DFT results

C₁₀H₁₂As₂ [P1̄] by optB86b-vdW (remark: doubtful) → hole mass (harmonic mean over directions) 4.077 m_e
NpNi₂ [Fd3̄m] by SOGGA11 (remark: doubtful: the cell isn't fully relaxed) → theoretical band gap 0.00 eV
Nb5W4 [I4/mmm], -1.5% biaxial strain in the (001) plane by BLYP → density of states within about 0.2 eV of the Fermi level 0.706 states/eV per atom
ordered CdSe₀.₅Te₀.₅ [P3m1] by DFT (r2SCAN) → theoretical band gap 0.62 eV
Sr₂S₃ [P1̄] by DFT (PBEsol) → volume 25.2 Å³/atom
PbMoO4 [I41/a], at 16 GPa by DFT (PBEsol) → volume 12.5 Å³/atom; vs observed: PbMoO4 (I41/a) at ambient pressure: volume 14.90 Å³/atom (diffraction)
HfPd₂Te₃Se₃ [P3m1], same cell size and shape as PtPd₂Te₃Se₃ by BEEF-vdW → density of states within about 0.2 eV of the Fermi level 0.507 states/eV per atom
Hf₂Ir₂Co₂InPb [P4̄m2] by DFT (r2SCAN) → density of states within about 0.2 eV of the Fermi level 0.253 states/eV per atom, spin polarisation near the Fermi level 88.32 %, largest spin moment on one atom 1.551 μB
NiGeF4 [C2/c], at 3 GPa by DFT (r2SCAN) → largest spin moment on one atom 1.741 μB
CoGaAl₂ [Cmcm], (010)-plane biaxial strain: -2% by hybrid DFT (HSE06) → density of states within about 0.2 eV of the Fermi level 0.208 states/eV per atom, energy relative to the unstrained cell 6.522 meV/atom, mean in-plane stress, positive in tension -4.066 GPa
orthorhombic BeSiN₂, [010] axis strained uniaxially by -2.4% by DFT (r2SCAN) → volume 8.2 Å³/atom; vs observed: unstrained BeSiN2 (Pna21): volume 8.36 Å³/atom (diffraction)
Mn₃IrCu₂Al₃ [P6̄2m], at a pressure of 12 GPa by DFT (r2SCAN) → volume 13.0 Å³/atom